## MgPb2Zn3Se6 (P31m)
r2SCAN meta-GGA results
hole effective mass (harmonic mean over directions): 0.484 m₀

## rock salt CsCl, at a pressure of 2 GPa
GW (G₀W₀@PBE) results
calculated Eg: 7.6 eV
measured: CsCl (Pm-3m) at ambient pressure: band gap = 8.3 eV

## Co1 N4 Sc2 Si1 (P6̄m2)
DFT (PBE) results
remark: doubtful: it includes the strain energy of another functional's geometry
heat of formation: -0.7 eV atom⁻¹

## Co2NiCu (Pmm2), -2.4% biaxial strain in the (001) plane
DFT (PBE) results
magnetic moment per atom: 0.9 μB/atom

## O4 Si1 Zr1 (R3̄m), at a pressure of 2 GPa
DFT (PBE) results
calculated direct gap Eg,dir: 3.850 eV

## SnGeSi (Imm2), +3% uniaxial strain along [100], other dimensions held
r2SCAN meta-GGA results
remark: doubtful
density of states N(E) averaged over approximately EF ± 0.2 eV: 0.029 states/eV per atom

## C1 Mg1 Se1 Sn1 (R3m), -2.4% [112̄0] uniaxial strain
RPBE results
remark: doubtful: the gap is so narrow that the bands may be crossed or inverted
calculated direct gap Eg,dir: 0.133 eV

## MnZnO3 (R32), +3% biaxial strain in the (0001) plane
DFT (PBEsol) results
atomic volume: 10 Å3/atom

## Hf3TiS8 (P2/m), +1.5% biaxial strain in the (001) plane
GLLB-SC results
remark: doubtful
conduction-band effective mass: 0.83 m₀

## O4 Ti1 Zr1 (I4̄m2), +1% equibiaxial strain in (001)
DFT (PBE) results
atomic volume: 13 Å3/atom

## Au1 In1 (Cmmm), at a pressure of 6 GPa
DFT (PBE) results
atomic volume: 20 Å3/atom

## Au1 In2 (R3m)
SevenNet-0 (machine-learned potential) results
heat of formation: -0.1 eV atom⁻¹
measured: Au1 In2 (Fm-3m): formation enthalpy = -18 kcal/mol (298.15 K)

## Cd1 Te2 Zn1 (R3m), -3.6% biaxial strain parallel to (0001), zero out-of-plane strain
DFT (PBE) results
conduction-band effective mass: 0.07 m₀

## Ge1 Si2 Sn1 (P4̄m2), -2% equibiaxial strain in (001)
PET-MAD-S 1.6 (machine-learned potential) results
E_strain: 6.703 meV atom⁻¹
average in-plane stress (tensile positive): -2.261 GPa

## Se1 Te1 (P1), P1 configuration, 33% heteroatomic pairs
DFT (PBEsol) results
relative energy vs. the C2 ordering with 100% heteroatomic pairs: 27.38 meV atom⁻¹

## Cl2 K1 Rb1 (P4/mmm), -1.6% [001] uniaxial strain
DFT (PBE) results
lowest zone-center optical phonon frequency (negative if imaginary): 29.35 cm^-1
average ε∞: 2.587
directionally averaged long-wavelength refractive index: 1.609
ne − no: -0.003

## S2 Se1 Sn4 Te1 (Pm), -0.5% equibiaxial strain in (100)
GLLB-SC results
conduction-band effective mass: 0.25 m₀

## Ca1 O4 S1 (F4̄3m), at a pressure of 1 GPa
DFT (PBEsol) results
conduction-band effective mass: 0.71 m₀

## Mo1 Se4 W1 (P3̄m1)
HSE06@PBE results
calculated direct gap Eg,dir: 1.956 eV
measured: Mo1 Se4 W1 (alloy, P63/mmc): smallest direct gap = 1.6 eV (80 K, reflectance)

## Fe2 I1 P1 (P6̄m2)
revPBE results
density of states N(E) averaged over approximately EF ± 0.2 eV: 1.068 states/eV per atom
average Fermi velocity: 2.322 10⁵ m/s
spin polarisation of the electronic states near the Fermi level: -35.41 %
largest local spin magnetic moment μ_spin: 2.090 μB

## CuPt-ordered GaInAs2 (R3m)
MACE-MPA-0 (machine-learned potential) results
heat of formation: -0.3 eV atom⁻¹

## Cr1 Mo1 Se6 (Pm)
rVV10 results
minimum first-shell distance around Cr: 2.145 Å
first-shell Cr bond distance (max.): 2.333 Å

## epsilon-Bi₂O₃ (Pccn), +0.5% equibiaxial strain in (100)
DFT (PBEsol) results
lattice parameter along the a axis: 4.908 Å
b-axis length: 12.70 Å
lattice parameter c: 5.623 Å
crystallographic density Dx: 8.829 g/cm^3
avg. NN distance rNN: 2.130 Å
minimum first-shell distance around Bi: 2.111 Å
measured: Bi2O3 (Pccn): a = 4.955, b = 12.73, c = 5.585 Å (293 K, diffraction, on the paper's own axes); unstrained Bi2O3 (monoclinic, P21/c): density = 9.04 g/cm³

## Ca2 O4 Sn1 (Pbam), sheared by +3.6% between the [100] and [010] axes
DFT (PBEsol) results
avg. NN distance rNN: 2.152 Å
minimum first-shell distance around Ca: 2.310 Å
first-shell Ca bond distance (max.): 2.794 Å